Within HSE06+D3, Ca₂I₂Po (R3̄m) is found to have a heat of formation of -1.74 eV per atom. BaZn7S8 (P-4m2) was studied in r²SCAN, where its magnetization M equals 0.00 μ_B/atom. Within r²SCAN, Ge₂RuTh₂ (C2/m) is found to have a calculated E_gap of 0.00 eV. Within r2SCAN+rVV10, AgRbTe (Pmma) is found to have a D_calc of 4.92 g/cm^3 and a cohesive energy per atom of 2.85 eV per atom. Within r2SCAN with the coupling to phonons, Cu3Tl2Al8Pb2 (I4/mmm) is found to have an electronic heat capacity coefficient γ_el (r2SCAN functional) of 19.70 mJ/(mol K²). Within r²SCAN, Ca(SCN)2 (C2/m) is found to have a mean atomic volume of 18.3 Å3/atom. As measured, Ca(SCN)2 (C2/c) has a volume of 17.37 Å³/atom (diffraction). SbSeI (C2/m) (gap: own, wavelength: 589, thickness: 500) was studied in r2SCAN+D4 with independent particles and r2SCAN+D4's gap, where its ε_∞ (IPA) equals 10.79. BiKP₂Se₆ (Pc) was studied in r2SCAN+rVV10, where its heat of formation equals -0.48 eV per atom. Within r²SCAN, scandium carbodiimide (P6₃22) is found to have a heat of formation of -0.86 eV per atom. Within HSE06, Rb2PtC2 (P-3m1) is found to have a calculated smallest direct gap of 1.81 eV. Within r²SCAN, AsGaO₈P₂ (C2/c) is found to have a heat of formation of -2.06 eV per atom. Within r2SCAN+rVV10, As₄CuInSi₂ (I4̄) is found to have an electron band mass of 0.19 m0. BeNi₂Zn₂ (I4/mmm) was studied in r²SCAN, where its D_calc equals 7.82 g/cm^3, its E_compound − E_competing phases equals 36 meV per atom, its cohesive energy per atom equals 3.49 eV per atom and its electronic DOS g(E_F) equals 0.32 per eV per atom. alpha-boron suboxide was studied in r²SCAN, where its D_calc equals 2.62 g/cm^3, its E_compound − E_competing phases equals -41 meV per atom and its cohesive energy per atom equals 6.47 eV per atom. Experiment gives it a density of 2.64 g/cm³ (B4C type, powder). K2InSb2 (Pnma) (temperature: 300) was studied in r2SCAN+rVV10, where its c-axis lattice thermal conductivity at room temperature from the Boltzmann transport equation with r2SCAN equals 0.30 W/(m·K). Within r2SCAN+rVV10, titanium oxydifluoride (Cc) (remark: without LO-TO splitting) is found to have a top zone-centre optical mode of 923 cm^-1. O₉P₂Sr₄Ti₅ (P4/mbm) (wavelength: 555, thickness: 200) was studied in r2SCAN, for the best-conducting or the mean polarisation (remark: above a zero of ε1 at 1.61 eV that is too damped to count), where its lowest plasmon excitation energy (polarization-averaged or polarized along the best-conducting direction) equals 13.31 eV. Within r²SCAN, BaCaPb (P4/nmm) is found to have a mean atomic volume of 39.8 Å3/atom. rubidium azide (C2/m) was studied in r2SCAN+rVV10 (remark: without LO-TO splitting), where its top zone-centre optical mode equals 2116 cm^-1. Measurements on RbN3 (I4/mcm) find a highest zone-centre phonon of 2008 cm⁻¹ (infrared). IPtY (R3̄m) was studied in r2SCAN+rVV10, where its magnetization M equals 0.00 μ_B/atom. Ga₅NaO₁₂Ti₂ (Pbam) was studied in r2SCAN with independent particles and HSE06's gap, at 589 nm, where its double refraction at 589 nm (if that is longer than the direct-gap wavelength) equals 0.091 and its refractive index at 589 nm (for photon energies below the direct gap) equals 2.00. Within r²SCAN, tantala (I4/mmm) is found to have a static relative permittivity of 20.7. Experiment gives Ta2O5 (phase not stated) a static permittivity of 27 (293 K). Within r²SCAN, hexagonal titanium diboride (wavelength: 633, thickness: 10) is found to have a chroma C* of 5, a solar-weighted absorptance of a planar surface of 42 %, a luminous transmittance in daylight (10 nm film) of 21 %, a bandwidth of hyperbolic dispersion of 0.00 eV and a difference in %R between polarizations (λ = 633 nm) of 0 points. Within r²SCAN, selenium disulfide (R3̄m) is found to have a maximum eigenvalue of the hole effective-mass tensor of 1.38 m0, a splitting between the top two valence bands at the VBM of 1.00 eV, a minimum energy separation to the next conduction band for states near the CBM of 0.65 eV, a minimum VB1–VB2 splitting over states near the VBM of 0.70 eV and an average intralayer effective mass of electrons at the r²SCAN level of 0.13 m0.